Calculated properties

Task: estimate the DD-r²SCANH with spin-orbit coupling result for AlZn$_2$CuS$_4$ (I$\bar{4}$2m).
Answer: calculated E$_g$ 3.5 eV

Task: estimate the r²SCAN+rVV10 result for As$_3$Se$_2$(01$\bar{1}$5) (R$\bar{3}$m) (remark: perhaps lowered by a distortion).
Answer: specific surface energy 0.2 J/m^2

Task: estimate the r2SCAN meta-GGA result for Ga$_2$Cu$_2$Se$_3$S (C2).
Answer: r2SCAN high-frequency relative permittivity 8.91

Q: What does the study of a defect in HSE06 (with r²SCAN's lattice and size correction) give for substitutional Cl on the O site ($\mathrm{Cl_{O}}$) in WAl$_2$O$_6$ (P$\bar{3}$1m)?
A: The HSE06 donor ionization energy is 0.79 eV and the HSE06 depth of the defect's deepest level from the nearer band edge is 0.79 eV.

Q: What does r2SCAN meta-GGA give for Yb$_5$Si$_3$ (P6$_3$/mcm) (remark: the magnetic order is undecided)?
A: The maximum local magnetic moment is 0.35 μ_B, the μ_0M_s is 0.08 T, the abs((N_↑ − N_↓)/(N_↑ + N_↓)) at E$_F$ is 73 % and the ferromagnetic stabilization energy relative to the lowest competing magnetic order is -2 meV per magnetic atom.

Q: What does r2SCAN meta-GGA give for Zn$_5$Y$_4$Ca (P4/mmm)?
A: The magnetization M is 0.0 μB per atom.

Q: What does r2SCAN meta-GGA give for lithium magnesium germanate (Pc)?
A: The calculated E$_g$ is 4.8 eV.
Measurements on Li2MgGeO4 (orthorhombic Pmn2_1, Pmn21) find a band gap of 5.47 eV (powder, 300 K, diffuse reflectance spectroscopy).

Q: What does r²SCAN+U give for RuHf$_7$Cr$_8$F$_{48}$ (P$\bar{1}$)?
A: The calculated E$_g$ is 0.0 eV.

Task: estimate the r2SCAN meta-GGA result for Ir7TcN16 (P1).
Answer: formation enthalpy 0.3 eV/atom

Q: What does r2SCAN meta-GGA give for nickel metasilicate (C2/c)?
A: The formation enthalpy is -2.2 eV/atom.

Task: estimate the r2SCAN meta-GGA result for Ti$_7$HfSr$_8$O$_{24}$ (I4mm).
Answer: magnetization M 0.0 μB per atom

Q: What does r2SCAN meta-GGA give for an interstitial F atom ($\mathrm{F_{i}}$) in AlCo$_{14}$ (P4$_2$/mnm) (remark: with a doubt in its output, with the framework broken)?
A: The F binding energy (one added atom) is -0.11 eV.

Task: estimate the r2SCAN meta-GGA result for In$_5$Gd$_3$O$_{12}$ (Ia$\bar{3}$d) (remark: the magnetic order is undecided).
Answer: magnetization M 1.1 μB per atom

Q: What does r2SCAN meta-GGA give for Cu$_7$Li (Fm$\bar{3}$m)?
A: The magnetization M is 0.0 μB per atom.

Task: estimate the r2SCAN meta-GGA result for Nb$_5$Ge$_3$ (I4/mcm).
Answer: formation enthalpy -0.5 eV/atom

Q: What does the study of doping limits (r²SCAN, against HSE06's band edges) give for Sr3Ga2N4 (Pnna)?
A: The n-type doping limit (E$_{CBM}$ − E$_F$) is -0.01 eV, the VBM-referenced Fermi energy at the hole-doping limit is 1.00 eV and the min(n-type doping limit below CBM, p-type doping limit above VBM) is -0.01 eV.